rhombohedral BiI3 (space group R-3) by HSE06 → volume per atom 49.7 Å^3/atom; vs measured: volume = 42.23 Å³/atom (diffraction)
CsCl-type cobalt aluminide by OFR2 → volume per atom 11.2 Å^3/atom
Sn2Hg3K2S8 (space group Aea2, No. 41) by PBE0 → volume per atom 29.1 Å^3/atom; vs measured: volume = 27.20 Å³/atom (293 K, diffraction)
In2Ag2GeSe6 (space group Cc, No. 9) by r2SCAN → volume per atom 26.9 Å^3/atom; vs measured: volume = 25.76 Å³/atom (diffraction)
Ba4Cu3Ge20 (space group Pm-3n) by r2SCAN+D4 → volume per atom 22.3 Å^3/atom; vs measured: volume = 22.53 Å³/atom (diffraction)
BaAl4Se7 (space group Pc) by AM05 → volume per atom 26.6 Å^3/atom; vs measured: volume = 25.32 Å³/atom (93 K, diffraction)
double perovskite strontium yttrium tantalate by PBEsol → volume per atom 13.9 Å^3/atom; vs measured: volume = 14.04 Å³/atom (293 K, diffraction)
elpasolite CABB by LDA → volume per atom 33.2 Å^3/atom
SmCsGeSe4 (space group P2_12_12_1, No. 19) by LAK → volume per atom 33.1 Å^3/atom; vs measured: volume = 31.04 Å³/atom (298 K, diffraction)
SnIrZr (space group P-62c, No. 190) by PET-MAD (a learned potential that was trained on r2SCAN), at its own relaxed structure and not DFT's → volume per atom 19.2 Å^3/atom; vs measured: SnIrZr (P-62m): volume = 18.88 Å³/atom (diffraction)
tetragonal Na3PS4 (space group P-421c) by revTPSS → volume per atom 21.5 Å^3/atom; vs measured: volume = 21.44 Å³/atom (300 K, diffraction)
VCl3 (space group R-3) by r2SCAN+U+rVV10 → volume per atom 23.1 Å^3/atom; vs measured: volume = 22.62 Å³/atom (diffraction)